Calculated properties

| crystal | space group | case | functional | remark | result | experiment |
|---|---|---|---|---|---|---|
| monoclinic Cd3Sc3As3SeS2 | Cm, no. 8 | - | DFT (PBEsol) | doubtful: it relaxed to a cell whose proportions differ from the given one's by over 8% | relative permittivity εr (electronic contribution, averaged over directions) 7.864; direction-averaged n(0) 2.804 | - |
| rhombohedral ordered Ga1.5In0.5S3 | R3, no. 146 | - | r2SCAN meta-GGA | doubtful | relative permittivity εr (electronic contribution, averaged over directions) 8.979; direction-averaged n(0) 2.997 | - |
| BaSr3Mg2P4 | Cm | - | DFT (PBEsol) | - | relative permittivity εr (electronic contribution, averaged over directions) 8.357; direction-averaged n(0) 2.891 | - |
| monoclinic YSc3O8 | Cm, no. 8 | +1.6% (010) biaxial strain | r2SCAN+D3(BJ)-ATM | - | relative permittivity εr (electronic contribution, averaged over directions) 4.333; direction-averaged n(0) 2.082 | - |
| monoclinic K2ZnCdSTe2 | Cm, no. 8 | - | DFT (PBEsol) | - | relative permittivity εr (electronic contribution, averaged over directions) 5.996; direction-averaged n(0) 2.449 | - |
| SrIn2SnO6 | R3 | on the lattice of CaIn2SnO6 | r2SCAN+D3(BJ) | - | relative permittivity εr (electronic contribution, averaged over directions) 4.007; direction-averaged n(0) 2.002; birefringence Δn (ne − no) -0.044 | - |
| AlIn3O6 | R3 | - | DFT-LDA | - | relative permittivity εr (electronic contribution, averaged over directions) 4.548; direction-averaged n(0) 2.133; birefringence Δn (ne − no) -0.056 | - |
| Mg2ZnCd2S2Te3 | Cm | - | r2SCAN+D3(BJ)-ATM | - | relative permittivity εr (electronic contribution, averaged over directions) 5.902; direction-averaged n(0) 2.429 | - |
| rhombohedral SrSnSe2 | R-3m, no. 166 | - | DFT (PBEsol) | doubtful | relative permittivity εr (electronic contribution, averaged over directions) 9.543; direction-averaged n(0) 3.089 | - |
| tetragonal ordered AlP0.8Sb0.2 | I-4, no. 82 | - | DFT (PBEsol) | - | relative permittivity εr (electronic contribution, averaged over directions) 9.274; direction-averaged n(0) 3.045 | - |
| orthorhombic ordered In0.2Ga0.8N | Imm2, no. 44 | - | DFT (PBEsol) | doubtful | relative permittivity εr (electronic contribution, averaged over directions) 6.686; direction-averaged lattice contribution to the thermal conductivity at room temperature 78.53 W/m·K; mean phonon thermal conductivity κph at room temperature, excluding phonon-isotope scattering 89.15 W/m·K; direction-averaged n(0) 2.586 | In0.2Ga0.8N (alloy, P63mc): thermal conductivity = 4.7 W/(m K) (film, doped, 125 nm, along c, 295 K, time-domain thermoreflectance) |
| MoW2N6 | C222 | - | r2SCAN+D3(BJ) | doubtful | relative permittivity εr (electronic contribution, averaged over directions) 10.16; direction-averaged n(0) 3.188 | - |
| triclinic Ga4AlAs2N3 | P1, no. 1 | - | DFT (PBEsol) | doubtful | relative permittivity εr (electronic contribution, averaged over directions) 9.827; direction-averaged n(0) 3.135 | - |
| monoclinic Rb2KCu3Cl6 | C2/m, no. 12 | - | DFT (PBEsol) | - | relative permittivity εr (electronic contribution, averaged over directions) 2.264; direction-averaged n(0) 1.505 | - |
| BaSrTi2O6 | Fm-3m | - | DFT (PBEsol) | - | relative permittivity εr (electronic contribution, averaged over directions) 6.519; direction-averaged n(0) 2.553; birefringence Δn (ne − no) 0.000 | Ba0.5Sr0.5TiO3 (alloy, Pm-3m): electronic permittivity = 5.43 (298 K, square of refractive index, film deposited at 25% OMR, refractive index squared), refractive index = 2.37 (film, at 600 nm, 298 K) |
| tetragonal KCs4CuO2Se | P4/mmm, no. 123 | - | DFT (PBEsol) | doubtful | relative permittivity εr (electronic contribution, averaged over directions) 3.661; direction-averaged n(0) 1.913 | - |
| AuGaSe2 | C2 | on the lattice of AuInSe2 | DFT (PBEsol) | doubtful | relative permittivity εr (electronic contribution, averaged over directions) 14.93; direction-averaged n(0) 3.863 | - |
| cubic Be3ZnSe4 | P-43m, no. 215 | - | r2SCAN meta-GGA | - | relative permittivity εr (electronic contribution, averaged over directions) 5.774; direction-averaged n(0) 2.403; birefringence Δn (ne − no) 0.000 | - |
| monoclinic Mg3Zn3SSe2Te3 | Pm, no. 6 | - | r2SCAN+D4 | - | relative permittivity εr (electronic contribution, averaged over directions) 5.742; direction-averaged n(0) 2.396 | - |
| monoclinic Sn5SiO12 | Cm, no. 8 | - | r2SCAN meta-GGA | - | relative permittivity εr (electronic contribution, averaged over directions) 3.280; direction-averaged n(0) 1.811 | - |
| orthorhombic InAsO4 | C2221, no. 20 | - | DFT (PBEsol) | doubtful: it relaxed to a cell whose proportions differ from the given one's by over 8% | relative permittivity εr (electronic contribution, averaged over directions) 3.393; direction-averaged n(0) 1.842 | - |
| Cs2KNaOAt2 | Immm | - | r2SCAN meta-GGA | - | relative permittivity εr (electronic contribution, averaged over directions) 3.213; direction-averaged n(0) 1.792 | - |
| Cd4BeSeTe4 | I-4m2 | - | DFT (PBEsol) | doubtful | relative permittivity εr (electronic contribution, averaged over directions) 8.552; direction-averaged n(0) 2.924 | - |
| tetragonal Na2MgSiS4 | I-42m, no. 121 | - | r2SCAN meta-GGA | - | relative permittivity εr (electronic contribution, averaged over directions) 4.205; direction-averaged n(0) 2.051; birefringence Δn (ne − no) 0.097 | - |